NiAu3 in I4/mmm by r²SCAN+rVV10 -> volume per atom 15.6 Å³ per atom
InAl2PAs2 in P3m1, -1% uniaxial deformation along [0001] by DD-PBE0 -> calculated minimum vertical band gap 1.584 eV
Ag2Sc4BiAsSe4 in C222 by r²SCAN -> volume per atom 29.1 Å³ per atom
AgIn2 in P4/nmm by HSE -> calculated band gap 0.00 eV; vs experimental value: AgIn2 (C16, I4/mcm): band gap = 0 eV (a metal, no gap)
Ta2WMoC4 in Pmm2 by r²SCAN -> formation energy from the elements -0.25 eV per atom
Sn5Ge4Si in I-4 by HSE03 -> average DOS within approximately ±0.4 eV of the Fermi level 0.025 states/eV per atom, ΔE_mix vs. I-4 Ge9Si and I-4 Sn9Si 33.29 meV atom⁻¹
KBaBO3 in C2/m by GGA-PBEsol -> bulk modulus K 66 GPa
AcScTeO6 in P312, -1% uniaxial deformation along [0001] by MACE-MPA-0+D3(BJ) (machine-learned potential) (remark: without LO-TO splitting) -> highest phonon wavenumber at q = 0 (without LO–TO splitting) 683 cm⁻¹
ZrTiAu in I4mm, constrained to the ZrTiPd lattice by GGA-PBEsol -> Fermi velocity averaged over the Fermi surface 3.047 10⁵ m/s, unscreened plasma energy averaged over polarisation directions 3.577 eV, bare in-plane plasma frequency ωp,ab 3.598 eV, intraband plasma energy for polarisation parallel to the c axis 3.535 eV, ρ0λ averaged over transport directions 18.07 10⁻¹⁶ Ω m², (ρλ)_ab 17.89 10⁻¹⁶ Ω m²
FrRbSeS3 in Cm by r²SCAN (remark: doubtful: it relaxed to a cell whose proportions differ from the given one's by over 8%) -> volume per atom 32.5 Å³ per atom
BaAg2Si2 in I4/mmm by PET-OMat-S (machine-learned potential) (remark: without LO-TO splitting) -> highest phonon wavenumber at q = 0 (without LO–TO splitting) 352 cm⁻¹
tetragonal diiron boride by TM -> volume per atom 8.8 Å³ per atom; vs experimental value: volume = 9.24 Å³/atom (diffraction)
NaLaBi2O6 in R3 by r²SCAN (remark: without LO-TO splitting) -> highest phonon wavenumber at q = 0 (without LO–TO splitting) 532 cm⁻¹
MgHgMo2N4 in P-3m1 by PET-OMat-S (machine-learned potential) -> C11 346.5 GPa, C12 136.8 GPa, C13 1.61 GPa, C33 172.6 GPa, C44 -22.75 GPa
CsNaLiTaS4 in I-4, at 1 GPa by SCAN0 -> volume per atom 26.4 Å³ per atom
CaLaNi2As2 in P-3m1 by r²SCAN -> crystallographic density Dx 6.204 g/cm^3, nearest-neighbor distance averaged over all atoms 2.607 angstrom, unit-cell edge length a 4.075 angstrom, lattice parameter c 8.304 angstrom, average of the 3 shortest interatomic distances from the Ni site 2.354 angstrom